[PBEsol] layered lithium nickelate (R-3m, #166): ⟨v_F⟩ = 1.603 10⁵ m/s, spin polarization around the Fermi energy = 99.90 %, largest single-site spin moment (m_max) = 0.746 μB
[PBEsol] MgZn₃S₄ (P3m1, #156) (remark: without LO-TO splitting): maximum zone-center phonon frequency (no LO-TO splitting) = 389 1/cm
[PBE] SnGe2Te3 (P-3m1): volume = 28.8 Å^3/atom
[MACE-MPA-0 (machine-learned potential)] rock-salt YSb (Fm-3m): volume = 30.1 Å^3/atom [experimental value: volume = 29.28 Å³/atom (diffraction)]
[MACE-MPA-0+D3(BJ) (machine-learned potential)] BaAl₂TiO₆ (R32, #155): volume = 10.9 Å^3/atom
[MEAM (force field)] PdCo₃ (R-3m, #166), under biaxial strain of -1.5% in the (0001) plane: volume = 11.9 Å^3/atom
[PET-OMat-S+D3(BJ) (machine-learned potential)] YInN2 (I41/amd): incompressibility = 164 GPa
[PBE+D3(BJ)] InSbSeTe₂ (R3m, #160), uniaxial strain ε = -1.5% along [1-100]: average Poisson strain = 0.538 %
[PBE] HfZrSiGeTe₈, nanosheet: formation energy per atom = -0.47 eV per atom
[LDA] MoVS₄ (P-6m2, #187), uniaxial strain ε = +2% along [1-100]: electronic density of states near the Fermi level (within about 0.2 eV) = 0.530 states/eV per atom, largest single-site spin moment (m_max) = 0.082 μB
[AM05] FeTaO₂Se₂ (P2/m, #10), uniaxial strain ε = +0.75% along [001]: magnetization M = 0.00 μB/atom
[PBEsol] zinc-blende boron antimonide: effective mass of electrons = 0.31 m₀
[LDA] 2H-molybdenum ditelluride, uniaxial strain ε = +3.6% along [1-100]: effective mass of electrons = 0.49 m₀
[SevenNet-0 (machine-learned potential)] Sn₃Ge₃N₈ (R-3m, #166), under biaxial strain of +2.25% in the (0001) plane: ΔE vs. the undeformed cell = 12.81 meV/atom, half-trace of the in-plane stress tensor (compression negative) = 7.299 GPa
[r2SCAN] BaMgTe₂O₇ (Ama2, #40), uniaxial strain ε = -3% along [100]: volume = 14.0 Å^3/atom [experimental value: unstrained BaMgTe2O7 (Ama2): volume = 14.04 Å³/atom (296 K, diffraction)]
[PBEsol] PbSnZr₂O₆ (P4/mmm, #123): calculated energy band gap = 1.97 eV